Calculated properties

Within r²SCAN, Gd₃Pt₄ (R3̄) (remark: the magnetic order is undecided) is found to have a maximum local magnetic moment of 7.03 μ_B, a volume magnetization μ_0M of 1.70 T, a Fermi-level spin polarization magnitude of 29 % and an energy of the lowest non-ferromagnetic order relative to the ferromagnetic state of 3 meV per magnetic atom. PbMnO₃ (P4mm) was studied in r2SCAN+U, where its E_f equals -1.56 eV/atom. Rb₂PdF₆ (Fm3̄m) was studied in r²SCAN, where its volume per atom equals 17.3 Å³ per atom. Experimentally, it has a volume of 17.48 Å³/atom (diffraction). Within r2SCAN+rVV10, Pt₃In₈ (Pm3̄m) is found to have a crystal density of 9.98 g/cc, a formation energy with respect to competing phases of 43 meV/atom, an E_coh of 4.03 eV/atom and an electronic DOS g(E_F) of 0.39 per eV per atom. Within rev-vdW-DF2, Ti₂CF₂ (R3̄m) is found to have an E_f of -2.30 eV/atom. Ag₃TeI (R3) was studied in r2SCAN+rVV10, where its crystal density equals 7.32 g/cc, its formation energy with respect to competing phases equals 24 meV/atom and its E_coh equals 2.82 eV/atom. Within r²SCAN, CoIr₃ (Pm3̄m) is found to have a magnetic moment of 0.00 μ_B/atom. Within r²SCAN, YOF (P-43m) is found to have a magnetic moment of 0.00 μ_B/atom. Within our DFT code (LDA), NbN-gated GaN with a 14-monolayer nitride barrier (layer sequence 9×Al, 1×In, 4×Al) and In in channel monolayer 5 at strain ε = −2% (remark: planes in order from the GaN) is found to have a sheet carrier concentration of 18.0 10¹²/cm², a buckling height of the least buckled nitride plane of 0.57 Å, a depth of the two-dimensional electron system (2DES) of 9.93 Å and a subband energy separation of 0.957 eV. C54 TiGe₂ was studied in r²SCAN, where its volume per atom equals 15.8 Å³ per atom. Experiment gives it a volume of 15.97 Å³/atom (diffraction). Si grown at 1100 °C and doped with B to 10^19.2 cm⁻³ was studied in HSE with exchange set by host (25% Si, 33% Ge) (remark: an upper limit), where its decimal logarithm of the compensation charge density in cm⁻³ equals 12. Within GGA-PBE, RhBi₂ (Fm3̄m) is found to have an E_f of -0.14 eV/atom. Within r2SCAN+rVV10, the (001) face of Ba₃Ga₂O₅Br₂ (I4/mmm) is found to have a semi-local DFT ionization potential (IP) of 6.89 eV and an electron affinity E_ea calculated with a semilocal XC functional of 5.27 eV. Within our DFT code (PBEsol), MoS2: monolayer MoS2 with 1 Mo and 3 Si added, structure 8c26a5 is found to have a relative energy (starting structure = 0) of 3.87 eV. Ir6Sn4GeB2 (Amm2) was studied in r²SCAN, where its E_f equals -0.29 eV/atom. SrOsO₅ (Pbcm) was studied in r2SCAN+rVV10, where its volume per atom equals 14.3 Å³ per atom. BaHfSi3O9 (P-6c2) was studied in DD-r2SCANH with spin-orbit coupling, where its calculated E_gap equals 8.43 eV. Within r2SCAN+rVV10, Nb3Au2 (I4/mmm) is found to have a volume per atom of 17.5 Å³ per atom. In experiments on it, the volume is 17.34 Å³/atom (diffraction). Within r²SCAN, the (112) surface of BaPdH2 (P4/mmm) is found to have a vacuum work function of 2.35 eV. Within r²SCAN, YBiV₂O₈ (I4̄m2) is found to have a calculated E_gap of 3.06 eV. Experiment gives Bi0.5Y0.5VO4 (alloy, I41/amd) a band gap of 2.7 eV (diffuse reflectance onset). Within GGA-PBE, rock-salt HfN (Fm3̄m) is found to have a volume per atom of 11.8 Å³ per atom. In the lab, it shows a volume of 11.53 Å³/atom (diffraction). Within r²SCAN, Na₂CaGeO₄ (P4̄2₁c) (NSP calculation) is found to have a crystal density of 3.69 g/cc and an E_coh of 4.62 eV/atom. Within a hydrogen-like model (on r2SCAN's band mass), a H interstitial (Hᵢ) in Rb₂CdO₂ (Pbcn) (remark: a hydrogen-like estimate) is found to have a donor level below the CBM of 0.05 eV and a distance of the deepest charge transition level from the closer band edge of 0.05 eV. Gd3O4Br (P4/mmm) was studied in r²SCAN (remark: the magnetic order is undecided), where its maximum local magnetic moment equals 6.89 μ_B, its volume magnetization μ_0M equals 0.57 T and its energy of the lowest non-ferromagnetic order relative to the ferromagnetic state equals -4 meV per magnetic atom. V₂ZnGaN (P3m1) was studied in r²SCAN, where its crystal density equals 6.76 g/cc, its formation energy with respect to competing phases equals 70 meV/atom, its E_coh equals 4.31 eV/atom and its electronic DOS g(E_F) equals 0.62 per eV per atom. Within r2SCAN+rVV10, the (001) surface of Zr11Te8 (C2/m) is found to have a vacuum work function of 3.83 eV. Within RPBE, the (301) face of PtCu₈ (I4/mmm) is found to have an E_ads(H) from RPBE of -0.25 eV, an energy of adsorption of CH₃ (GGA-RPBE) of 0.88 eV and a difference in adsorption energy (H minus CH₃) calculated with the RPBE functional of -1.12 eV. MgAu₃ (I4/mmm) was studied in r²SCAN, where its E_f equals -0.40 eV/atom. Within VASP (PBEsol), 40% AlAs-alloyed GaAs:Mg (N_Mg = 10^19 cm⁻³, T_growth = 650 °C, anion share = 0.3) is found to have a log₁₀ of the valence-band hole concentration in cm⁻³ of 19.00, an acceptor ionization energy of 0.0352 eV, a decimal logarithm of the compensation charge density in cm⁻³ of 15.57 and a μ − μ_sat of 0.0917 eV. Within a fit to the RPA's screening (on r2SCAN's bands), LiCl (P63mc) is found to have an inverse screening length μ of 1.24 Å⁻¹. Within r²SCAN, Pa2NiGa4Bi2 (I4/mmm) is found to have a magnetic moment of 0.00 μ_B/atom. The (110) face of LiScRuGe (F4̄3m) was studied in r²SCAN, where its γ_surf equals 1.02 J/m².